Calculated properties

Q: What does HSE06 hybrid DFT give for MgCdS2 (No. 141)?
A: The computed lowest direct bandgap is 2.540 eV.

Q: What does DFT (PBEsol) give for Ba2SrO3 (No. 71) (+3% uniaxial strain along [010], other dimensions held)?
A: The computed lowest direct bandgap is 2.305 eV.

Task: estimate the DFT-LDA result for BaCa3S4 (No. 65) (+1.5% shear strain between [001] and [100]).
Answer: computed lowest direct bandgap 2.039 eV

Task: estimate the r²SCAN50 result for Sb2Se5 (No. 43).
Answer: computed lowest direct bandgap 4.277 eV

Q: What does M08-SO give for WO3 (Pbcn) (at 3 GPa)?
A: The computed lowest direct bandgap is 5.978 eV.
When WO3 (P21/c) at ambient pressure is measured, the smallest direct gap is 3.5 eV (direct optical gap, photoelectrochemical).

Q: What does r²SCAN+SOC give for ZnSe (No. 156)?
A: The computed lowest direct bandgap is 1.755 eV.
As measured, ZnSe (F-43m) has a band gap of 2.7 eV (bulk).

Task: estimate the GLLB-SC result for SiGe (No. 166) (+0.75% biaxial strain in the (0001) plane).
Answer: computed lowest direct bandgap 0.772 eV

Q: What does AM05 give for β-TeO3 (+1% uniaxial strain along [0001])?
A: The computed lowest direct bandgap is 1.387 eV.

Q: What does HSE06 hybrid DFT give for post-perovskite MgGeO3 (No. 63)?
A: The computed lowest direct bandgap is 4.767 eV.
Experiment gives MgGeO3 (Pbca) an optical gap of 5.68 eV (polycrystal, 295 K, diffuse reflectance).

Task: estimate the HSE06 hybrid DFT result for CsRb2LuI6 (No. 146).
Answer: computed lowest direct bandgap 4.978 eV

Q: What does HSE06 hybrid DFT give for LaZrTaO6 (No. 102)?
A: The computed lowest direct bandgap is 4.719 eV.

Task: estimate the TPSSh result for InAl2P2Bi (Cm).
Answer: computed lowest direct bandgap 1.166 eV

Task: estimate the TASK result for Ag2PbBr4 (No. 12) (+1.5% biaxial strain in the (010) plane).
Answer: computed lowest direct bandgap 3.883 eV

Task: estimate the LAK result for CaCd2Zn2Se5 (No. 160).
Answer: computed lowest direct bandgap 1.579 eV

Task: estimate the rMS-RPBEl result for CsScHgBr6 (No. 149) (at 1 GPa).
Answer: computed lowest direct bandgap 2.226 eV

Q: What does HSE06 hybrid DFT give for CdHgSeTe (No. 160) (+1% biaxial strain in the (0001) plane)?
A: The computed lowest direct bandgap is 0.218 eV, the E_strain is 1.585 meV/atom and the mean in-plane stress σ_∥ (positive = tensile) is 0.781 GPa.

Task: estimate the HISS result for Ba2TiPbO6 (Fm-3m).
Answer: computed lowest direct bandgap 3.743 eV

Task: estimate the HSE06 hybrid DFT result for Ga3Al4P7 (No. 119).
Answer: computed lowest direct bandgap 2.319 eV

Q: What does r²SCAN+SOC give for Cs2HgGeSe4 (I-42m)?
A: The computed lowest direct bandgap is 1.994 eV.

Q: What does HSE06 hybrid DFT give for InAlSb2 (No. 160) (-0.8% uniaxial strain along [11-20])?
A: The computed lowest direct bandgap is 1.029 eV, the E_strain is 0.477 meV/atom and the axial stress under uniaxial loading (tensile positive) is -0.598 GPa.

Task: estimate the rev-vdW-DF2 result for Cs2MgH4 (No. 139).
Answer: computed lowest direct bandgap 3.212 eV

Q: What does HSEsol give for GaBP2 (No. 115) (-1.6% uniaxial strain along [100])?
A: The computed lowest direct bandgap is 1.253 eV.

Q: What does CAM-B3LYP give for Pb5S3Se2 (No. 166) (-1.5% uniaxial strain along [0001])?
A: The computed lowest direct bandgap is 3.162 eV, the E_strain is 1.172 meV/atom and the axial stress under uniaxial loading (tensile positive) is -0.871 GPa.

Q: What does DSH give for Na3InP2 (No. 72) (-1% biaxial strain in the (001) plane)?
A: The computed lowest direct bandgap is 1.837 eV.
When unstrained Na3InP2 (P21/c) is measured, the band gap is 1.37 eV (powder, UV-Vis reflectance).